We ran HSE06 on In$_{5}$ScN$_{6}$ in Cm, monoclinic and found that its calculated energy gap is 1.30 eV.
We ran HSE06@PBE on Sb$_{4}$Se$_{3}$Te$_{3}$ in Pmn2$_{1}$, orthorhombic (ε$_{biax}$ = +0.5% in the (010) plane) and found that its calculated energy gap is 0.61 eV. When unstrained Sb2Se1.5Te1.5 (alloy) is measured, the optical gap is 0.09 eV (optical properties).
We ran r2SCAN on wurtzite InSb in P6$_{3}$mc, hexagonal (remark: doubtful: the gap is so narrow that the bands may be crossed or inverted) and found that its calculated energy gap is 0.05 eV. In the lab, InSb (F-43m) shows a band gap of 0.16 eV.
We ran RPBE on BaNi$_{2}$As$_{2}$ in I4/mmm, tetragonal (at 20 gigapascals) and found that its calculated energy gap is 0.00 eV. As measured, BaNi2As2 (phase not stated) at ambient pressure has a band gap of 0 eV (a metal, no gap).
We ran LDA on In$_{2}$GaAl$_{2}$As$_{5}$ in Imm2, orthorhombic and found that its calculated energy gap is 0.55 eV.
We ran PBEsol on rutile TiO$_{2}$ (at 5 gigapascals) and found that its calculated energy gap is 1.82 eV. Experiment gives TiO2 (rutile, P42/mnm) at ambient pressure a band gap of 3.0 eV (direct).
When tetragonal BaTiO$_{3}$ in P4mm, tetragonal (+1.6% uniaxial deformation along [001], cell otherwise fixed) is calculated with r2SCAN, the calculated energy gap is 2.28 eV. In experiments on BaTiO3 (P4mm), the band gap is 3.1 eV (undoped, approximate).
We ran PBE0 on In$_{3}$AsSb$_{2}$ in I$\bar{4}$m2, tetragonal (remark: doubtful: the run may have ended in a false, metastable or unconverged electronic or spin state) and found that its calculated energy gap is 0.33 eV.